Pd2HgAg in C2/m, -1% biaxial strain parallel to (010) by r²SCAN => density of states at the Fermi energy 0.443 states/eV per atom, strain energy 2.061 meV per atom, direction-averaged in-plane stress σip (positive for tension) -1.664 GPa
ScGa2AlN4 in P3m1, 4 GPa by GW (G0W0@PBE) => calculated bandgap energy 3.59 eV
GaB2N2As in Cm, +2.4% biaxial strain parallel to (001) by DFT-LDA => volume per atom 10.1 A^3/atom
Cs4SrMn3F12 in R-3m by PBE+U => volume per atom 19.9 A^3/atom
Cd4Se3Te in P3m1, -1.5% strain applied along the [0001] axis by GGA-PBEsol => lowest zone-center optical phonon frequency (negative if imaginary) 22.71 cm-1
YPb3 in Pm-3m by PET-MAD-S 1.6 (machine-learned potential) => longitudinal sound velocity vl (polycrystalline) 2.441 km/s, transverse elastic wave velocity in the polycrystal 0.820 km/s, Debye temperature ΘD from the average sound velocity 90.65 K
MgHg3Zn4S8 in Pm, +1.5% uniaxial strain along [100] by DFT-LDA => calculated bandgap energy 0.50 eV
FeCl2 in R-3m, +0.75% biaxial strain parallel to (0001) by LDA (VWN) => magnetic moment per atom 1.33 μB/atom; vs expt.: unstrained FeCl2 (R-3m): saturation moment per atom = 1.467 μB (single crystal, in a saturating field, 4.2 K, saturation magnetisation above the metamagnetic transition)
Ta3Co8Al in R3m, 15 GPa by EAM (force field) => volume per atom 12.2 A^3/atom
cubic InN, -1.6% biaxial strain parallel to (001) by GGA-PBEsol => theoretical density 7.009 g/cm3, average nearest-neighbor distance 2.149 Å, min. N–1NN distance 2.149 Å, largest N–ligand distance in the first coordination shell 2.149 Å, lattice strain Δd/d0 of the (001) planes 2.117 %; vs expt.: unstrained InN (cubic, F-43m): density = 6.97 g/cm³ (X-ray)
Ti2PtCu in P4/mmm by SCAN (remark: doubtful: it includes the strain energy of another functional's geometry) => E_form -0.63 eV per atom
t-HfO2 by GW (G0W0@LDA) => calculated bandgap energy 6.52 eV; vs expt.: HfO2 (phase not stated): band gap = 5.8 eV
Zr2TlC in P6_3/mmc, +3% biaxial strain parallel to (11-20) by PET-OMAD-S (machine-learned potential) => strain energy 22.49 meV per atom, direction-averaged in-plane stress σip (positive for tension) 6.363 GPa
TiNbAlC in P-3m1 by revPBE => electronic density of states near the Fermi level (within about 0.4 eV) 0.344 states/eV per atom
Ga3Al2P3As2 in R3m by DFT-LDA => a-axis length 3.888 Å, c-axis lattice parameter 47.65 Å, theoretical density 4.041 g/cm3, average nearest-neighbor distance 2.366 Å
AgIn in P3m1 by PW91 => volume per atom 21.8 A^3/atom